Simulation summary

PBE gives rhombohedral Dy₄Ni₉Si₅ (space group R3̄m) a cell length a of 5.173 Å and a c-axis lattice parameter of 33.70 Å.
Experimentally, TiH2 (I4/mmm) has a = 4.44 Å (ε, face-centred tetragonal, face-centred tetragonal cell, cathodically formed hydride layer) and a density of 3.9 g/cm³ (tetragonal). PBEsol gives ε-TiH₂ (space group I4/mmm) a cell length a of 3.177 Å, a c-axis lattice parameter of 4.136 Å, a D_calc of 3.968 g cm⁻³ and an average distance from each atom to its closest neighbor of 1.895 Å.
PBEsol gives trigonal RuCo₂Si₆ (space group P3̄m1) a cell length a of 3.775 Å, a c-axis lattice parameter of 9.647 Å, a D_calc of 5.404 g cm⁻³ and an average distance from each atom to its closest neighbor of 2.288 Å.
PBE+U predicts that rhombohedral RhSbCo₂O₆ (space group R3) has a cell length a of 5.252 Å and a c-axis lattice parameter of 13.88 Å.
PBE predicts that Fe2Co4InSi (space group R-3m) (+3% biaxial strain in the (0001) plane) has a cell length a of 4.205 Å, a c-axis lattice parameter of 19.96 Å, a D_calc of 7.993 g cm⁻³, an average distance from each atom to its closest neighbor of 2.376 Å, a shortest Fe–X distance (X in the first shell) of 2.357 Å and a longest Fe–neighbour distance in the first coordination sphere of 2.949 Å.
PBEsol predicts that orthorhombic InGaAlP₃ (space group Imm2) (biaxially strained by +1% in the (001) plane) has a cell length a of 3.986 Å, a cell length b of 3.993 Å, a c-axis lattice parameter of 16.65 Å, a D_calc of 3.816 g cm⁻³, an average distance from each atom to its closest neighbor of 2.406 Å and a shortest Ga–X distance (X in the first shell) of 2.382 Å.
PBEsol gives tetragonal Zr₂AgCuSi₄ (space group P4̄m2) (-0.5% axial strain in the [110] direction) a cell length a of 3.708 Å, a c-axis lattice parameter of 9.188 Å, a D_calc of 6.128 g cm⁻³, an average distance from each atom to its closest neighbor of 2.603 Å, a shortest Si–X distance (X in the first shell) of 2.537 Å and a longest Si–neighbour distance in the first coordination sphere of 2.801 Å.
PBEsol predicts that orthorhombic Zr₂VRu₃Si₃ (space group Amm2) (biaxially strained by -1% in the (001) plane) has a cell length a of 3.598 Å, a cell length b of 11.00 Å, a c-axis lattice parameter of 6.676 Å, a D_calc of 7.806 g cm⁻³, an average distance from each atom to its closest neighbor of 2.501 Å and a shortest V–X distance (X in the first shell) of 2.532 Å.
r2SCAN gives monoclinic Ge₇Se₆Te (space group C2/m) (at 1.5 GPa) a cell length a of 17.35 Å, a cell length b of 3.982 Å, a c-axis lattice parameter of 9.726 Å, a D_calc of 5.915 g cm⁻³, an average distance from each atom to its closest neighbor of 2.768 Å and a volume change of -2.533 %.
PBE predicts that trigonal Tl₂MnCoBr₆ (space group P3̄m1) (biaxially strained by +2.25% in the (0001) plane) has a cell length a of 7.636 Å, a c-axis lattice parameter of 6.338 Å, a D_calc of 5.198 g cm⁻³, an average distance from each atom to its closest neighbor of 2.775 Å, a shortest Tl–X distance (X in the first shell) of 3.421 Å and a longest Tl–neighbour distance in the first coordination sphere of 3.854 Å.
Experiment gives unstrained HfSiTe (P4/nmm) a = 3.67, c = 9.73 Å and a density of 8.47 g/cm³ (calculated from lattice parameters). PBE+D3(BJ) predicts that HfSiTe (space group P4/nmm) (+3% uniaxial strain along [110]) has a cell length a of 3.712 Å, a c-axis lattice parameter of 9.004 Å, a D_calc of 8.947 g cm⁻³, an average distance from each atom to its closest neighbor of 2.750 Å, a shortest Te–X distance (X in the first shell) of 2.877 Å and a longest Te–neighbour distance in the first coordination sphere of 2.924 Å.
PBEsol gives Ta3Nb3Ga2 (space group Pmm2) (-2% uniaxial strain along [100]) a cell length a of 4.967 Å, a cell length b of 5.208 Å, a c-axis lattice parameter of 5.161 Å, a D_calc of 11.95 g cm⁻³, an average distance from each atom to its closest neighbor of 2.590 Å and a shortest Nb–X distance (X in the first shell) of 2.463 Å.
r2SCAN+D3(BJ) predicts that monoclinic ordered WSe₁.₇₅Te₀.₂₅ (space group Pm) (biaxially strained by -0.8% in the (001) plane) has a cell length a of 5.712 Å, a cell length b of 3.301 Å, a c-axis lattice parameter of 13.31 Å, a D_calc of 9.364 g cm⁻³, an average distance from each atom to its closest neighbor of 2.541 Å and a shortest Te–X distance (X in the first shell) of 2.700 Å.
As measured, YBa2NbO6 (Fm-3m) has a density of 6.11 g/cm³. PBEsol predicts that tetragonal YBa₂NbO₆ (space group P4/mmm) has a cell length a of 4.222 Å, a c-axis lattice parameter of 8.412 Å, a D_calc of 6.117 g cm⁻³ and an average distance from each atom to its closest neighbor of 2.207 Å.
Measurements on unstrained GeO2 (P42/mnm) find a = 4.396 Å (298 K, X-ray powder diffraction). Measurements on unstrained GeO2 (rutile structure, P42/mnm) find a density of 6.279 g/cm³ (298 K). PBE gives rutile GeO₂ (biaxially strained by -1% in the (001) plane) a cell length a of 4.441 Å, a c-axis lattice parameter of 2.926 Å, a D_calc of 6.020 g cm⁻³, an average distance from each atom to its closest neighbor of 1.903 Å, a shortest O–X distance (X in the first shell) of 1.903 Å and a longest O–neighbour distance in the first coordination sphere of 1.923 Å.
PBE+D3(BJ) gives rhombohedral MoSTe (space group R3m) (biaxially strained by +1.2% in the (0001) plane) a cell length a of 3.367 Å, a c-axis lattice parameter of 18.98 Å, a D_calc of 6.830 g cm⁻³, an average distance from each atom to its closest neighbor of 2.525 Å, a shortest S–X distance (X in the first shell) of 2.429 Å and a longest S–neighbour distance in the first coordination sphere of 2.429 Å.